Calculated properties

DFT (LDA) predicts that GaAl2As3 in P3m1 has a bulk modulus B of 74 GPa.
As measured, Si (Fd-3m) has a bulk modulus of 98.8 GPa (300 K). DFT-PBE gives β-tin Si in I41/amd a bulk modulus B of 107 GPa.
When TaN (P63/mmc) is measured, the volume is 9.89 Å³/atom (diffraction). DFT-PBE gives tantalum mononitride in P63/mmc, #194 a volume per atom of 10.7 Å^3/atom.
CHGNet 0.3.0 (machine-learned potential) predicts that ordered Mg0.75Cd0.25 in Pm-3m, #221 (+1.6% uniaxial strain parallel to [001]) has a volume per atom of 22.1 Å^3/atom.